Task: estimate the r²SCAN result for YThO₂N (No. 156).
Answer: calculated direct band gap 3.64 eV

Task: estimate the r2SCAN with the gap of HSE06, with independent particles result for Ba₂Bi₂TiNb₂O₁₂ (No. 42).
Answer: largest principal refractive index at 450 nm 2.39

Experiment gives Ga2Se3 (phase not stated) a formation enthalpy of -406 kJ/mol (298 K, emf cell).
Task: estimate the r2SCANh result for Ga2Se3 (C2/m).
Answer: formation energy -0.58 eV atom⁻¹

Task: estimate the HSE06+D3 result for NaTaSiO₅ (No. 15).
Answer: calculated direct band gap 5.59 eV, calculated band gap in the presence of spin-orbit coupling 5.53 eV, mass density 5.45 g/cm^3 and formation energy with respect to competing phases -13 meV atom⁻¹

Task: estimate the r²SCAN result for Pb3ZnO4 (I-43m).
Answer: atomic volume 15.4 A^3/atom

When In0.75Ga0.25P (P63mc) is measured, the band gap is 1.6 eV (nanostructure, 10 K, photoluminescence assigned to band-to-band emission).
Q: What does HSE give for In₃GaP₄ (No. 121)?
A: The calculated direct band gap is 1.62 eV, the calculated band gap in the presence of spin-orbit coupling is 1.58 eV, the mass density is 4.61 g/cm^3 and the formation energy with respect to competing phases is 12 meV atom⁻¹.

Task: estimate the r2SCAN+U result for CuFe₂PtO₄ (No. 166).
Answer: shear modulus of elasticity 62 GPa and elastic modulus 168 GPa

Q: What does r²SCAN give for the (001) facet of Zr₈Re (No. 12)?
A: The work function is 3.51 eV.

Task: estimate the GGA-PBEsol result for the (101̄0) facet of Ir₂Sb₃ (No. 194).
Answer: specific surface energy 0.71 J m-2

Q: What does GGA-PBEsol give for CsPdTe (No. 62)?
A: The net spin moment is 0.00 Bohr magnetons per atom.

Q: What does r²SCAN give for Rb₃NaBaW₃O₁₂ (No. 206)?
A: The net spin moment is 0.00 Bohr magnetons per atom.

Q: What does r²SCAN give for Be3Ge (P-3) (no spin)?
A: The atomic volume is 11.6 A^3/atom.